Calculated properties

According to r²SCAN, Fr2CsH3 (I4/mmm) has a density of 4.765 g/cm³, a mean distance to the nearest neighbour of 3.209 Å, a lattice constant a of 4.573 Å, a lattice constant c of 19.39 Å and a mean distance from the Cs site to its 6 nearest neighbours of 3.218 Å.
At the r²SCAN level, Na2 O4 Se1 (I-42m) shows a density of 2.579 g/cm³, a mean distance to the nearest neighbour of 1.835 Å, a lattice constant a of 5.574 Å, a lattice constant c of 7.831 Å and a mean distance from the Se site to its 4 nearest neighbours of 1.647 Å. Measurements on Na2 O4 Se1 (orthorhombic, Fddd) find a density of 3.213 g/cm³.
According to r²SCAN, Ca3GeO (Imma) has a density of 3.326 g/cm³, a mean distance to the nearest neighbour of 2.507 Å, a lattice constant a of 6.647 Å, a lattice constant b of 9.404 Å, a lattice constant c of 6.672 Å and a mean distance from the Ca site to its 2 nearest neighbours of 2.363 Å. Experiment gives it a = 6.676, b = 9.441, c = 6.676 Å (single crystal, 100 K, single-crystal XRD, on the paper's own axes).
At the r²SCAN level, Al2 Co2 Ga1 Ir1 (I4/mmm) shows a density of 9.850 g/cm³, a mean distance to the nearest neighbour of 2.480 Å, a lattice constant a of 4.120 Å, a lattice constant c of 17.23 Å, a mean distance from Al to its 14 nearest neighbours of 2.670 Å and a mean distance from Ga to its 14 nearest neighbours of 2.696 Å.
According to r²SCAN, Bi1 Ca1 Mg1 P1 Sr1 (Cmc2_1) has a density of 4.428 g/cm³, a mean distance to the nearest neighbour of 2.819 Å, a lattice constant a of 4.463 Å, a lattice constant b of 16.89 Å, a lattice constant c of 7.799 Å and a mean distance from Bi to its 8 nearest neighbours of 3.246 Å.
According to r²SCAN, Ir2 Rh1 (I4/mmm) has a density of 19.20 g/cm³, a mean distance to the nearest neighbour of 2.691 Å, a lattice constant a of 2.707 Å, a lattice constant c of 11.50 Å and a mean distance from the Ir site to its 12 nearest neighbours of 2.704 Å.
At the r²SCAN level, Au3TaSe4 (P-43m) shows a density of 8.038 g/cm³, a mean distance to the nearest neighbour of 2.534 Å, a lattice constant a of 6.080 Å and a mean distance from the Ta site to its 4 nearest neighbours of 2.499 Å.
According to r²SCAN, CsCl-type CoSi ((001)-plane biaxial strain: -1.5%) has a density of 6.937 g/cm³, a mean distance to the nearest neighbour of 2.383 Å, a shortest distance from Co to its first shell of neighbours of 2.383 Å and a longest distance from Co to its first shell of neighbours of 2.383 Å. Experiment gives unstrained CoSi (P213) a density of 6.582 g/cm³ (X-ray).
According to r²SCAN, epsilon-FeSi (P2_13) has a density of 6.532 g/cm³, a mean distance to the nearest neighbour of 2.254 Å, a lattice constant a of 4.403 Å and a mean distance from the Fe site to its 13 nearest neighbours of 2.518 Å. In experiments on it, the density is 5.95 g/cm³ (fersilicite) and a = 4.483 Å.
At the r²SCAN level, Al1 Ru7 (Fmm2) shows a density of 11.25 g/cm³, a mean distance to the nearest neighbour of 2.629 Å, a lattice constant a of 5.422 Å, a lattice constant b of 8.559 Å, a lattice constant c of 9.346 Å and a mean distance from the Al site to its 12 nearest neighbours of 2.681 Å.
At the rVV10 level, As1 Ba2 P1 S6 (R3) shows a density of 3.551 g/cm³, a mean distance to the nearest neighbour of 2.343 Å, a lattice constant a of 6.846 Å, a lattice constant c of 19.80 Å and a mean distance from the Ba site to its 6 nearest neighbours of 3.395 Å.
At the HSE06 level, Bi1 Cl6 Li1 Rb2 (Fm-3m) shows a density of 3.401 g/cm³, a mean distance to the nearest neighbour of 2.819 Å, a lattice constant a of 10.54 Å and a mean distance from the Bi site to its 6 nearest neighbours of 2.693 Å.
According to GGA-PBEsol, Ba1 Li2 Se2 Sn1 Te2 (Fmm2) has a density of 4.894 g/cm³, a mean distance to the nearest neighbour of 2.740 Å, a lattice constant a of 10.11 Å, a lattice constant b of 10.73 Å, a lattice constant c of 8.548 Å and a mean distance from the Ba site to its 8 nearest neighbours of 3.455 Å.
According to r²SCAN, TaNbPd10 (C2/m) has a density of 12.20 g/cm³, a mean distance to the nearest neighbour of 2.722 Å, a lattice constant a of 7.921 Å, a lattice constant b of 7.924 Å, a lattice constant c of 6.133 Å and a β of the conventional cell of 108.8 °.
At the r²SCAN level, WSe3 (Pm-3m) (+2.4% biaxial strain in the (001) plane) shows a density of 5.670 g/cm³, a mean distance to the nearest neighbour of 2.473 Å and a longest distance from W to its first shell of neighbours of 2.519 Å.
According to r²SCAN, As1 Br5 I1 In1 Na2 (P1) has a density of 3.849 g/cm³, a mean distance to the nearest neighbour of 2.792 Å, a lattice constant a of 7.402 Å, a lattice constant b of 7.409 Å, a lattice constant c of 8.000 Å and a mean distance from the As site to its 6 nearest neighbours of 2.721 Å.